Simulation summary

Cs2Cd3Te4 (space group No. 72)
functional: revTPSS
formation enthalpy: -0.72 eV/atom

rhombohedral perovskite lanthanum aluminium oxide
functional: DFT-PBEsol
formation enthalpy: -3.40 eV/atom
measured: formation enthalpy = -1801.6 kJ/mol, or -3.7345 eV/atom (perovskite, 298 K)

GdIn3 (space group No. 221)
functional: r2SCAN+rVV10
remark: in its own antiferromagnetic order
net magnetic moment μ: 0.00 Bohr magnetons per atom

W (wolfram) (space group No. 229)
functional: r2SCAN+D4
bulk modulus K: 326 GPa
measured: bulk modulus = 323.2 GPa (bcc)

MnSiO3 (space group P21/c)
functional: r2SCANh
atomic volume: 11.4 Å^3/atom
measured: volume = 11.39 Å³/atom (diffraction)

Li2WO3(TeO3) (space group No. 14), single point on the r2SCAN geometry
functional: an optimally tuned hybrid with spin-orbit coupling
calculated bandgap: 5.65 eV

Ba3Ta2Se9 (space group No. 14)
functional: revPBE
remark: it relaxed far from the starting structure
formation enthalpy: -1.25 eV/atom

cubic elpasolite Cs2KMnF6
functional: rVV10
formation enthalpy: -2.89 eV/atom

LiSrAl3N4 (strontium lithium aluminum nitride) (space group No. 2)
functional: vdW-DF3-opt2
formation enthalpy: -1.35 eV/atom

CeCoIn5 (space group No. 123)
functional: DFT (LDA)
net magnetic moment μ: 0.08 Bohr magnetons per atom

orthorhombic LaFeO3 (space group Pnma), on the r2SCAN+U structure
functional: HISS
calculated bandgap: 4.61 eV

xenotime-type scandium(III) phosphate
functional: vdW-DF-cx
formation enthalpy: -3.02 eV/atom

Fe2(SeO3)3 (iron(III) selenite) (space group No. 176)
functional: r2SCAN0
cell length a: 7.906 Å
lattice constant c: 7.305 Å
measured: a = 7.872, c = 7.326 Å (293 K, diffraction)

Ba2In2Se5 (space group No. 61)
functional: DFT-PBE
formation enthalpy: -1.28 eV/atom

mullite-type Bi2Ga4O9
functional: rev-vdW-DF2
cell length a: 7.961 Å
cell length b: 8.396 Å
lattice constant c: 5.962 Å
measured: a = 7.93, b = 8.31, c = 5.92 Å (diffraction, on the paper's own axes)

sulvanite copper niobium sulfide (space group No. 215)
functional: DFT-PBE
calculated bandgap: 1.66 eV

hcp elemental cadmium
functional: vdW-DF3-opt2
atomic volume: 21.8 Å^3/atom
measured: volume = 21.59 Å³/atom (diffraction)

In4(P2S6)3 (space group No. 14), at the r2SCAN+rVV10 geometry
functional: HISS
calculated bandgap: 3.04 eV

spinel ZnGa2O4 (space group Fd-3m)
functional: revTPSS
cell length a: 8.391 Å
measured: a = 8.34 Å (H1_1 (spinel type), diffraction)

double perovskite Ca2InNbO6
functional: PBE0
calculated lowest direct bandgap: 6.13 eV

MnV2O4 (space group Fd-3m)
functional: rVV10
elastic stiffness c33: 198 GPa
elastic stiffness c44: 41.2 GPa
elastic stiffness c66: 41.2 GPa

rock-salt AgBr (space group Fm-3m)
functional: DFT-PBE
isotropic shear modulus: 8.58 GPa
polycrystalline Young's modulus E: 24.0 GPa
aggregate Poisson's ratio: 0.397
elastic stiffness c11: 52.8 GPa
elastic stiffness c12: 31.7 GPa
elastic stiffness c13: 31.7 GPa
measured: shear modulus = 8.8 GPa, Young's modulus = 25.3 GPa, Poisson's ratio = 0.397 (NaCl type, polycrystal, Voigt average from single-crystal elastic constants), C11 = 56.3 GPa (rock-salt, single crystal, 300 K), C12 = 32.8 GPa (rock salt, single crystal)

mixed-valence perovskite CsAuCl3
functional: r2SCAN+D4
atomic volume: 29.9 Å^3/atom
measured: volume = 30.49 Å³/atom (diffraction)

hcp technetium (space group No. 194)
functional: DFT-PBE
bulk modulus K: 299 GPa
measured: bulk modulus = 281 GPa (hcp, polycrystal, 298 K)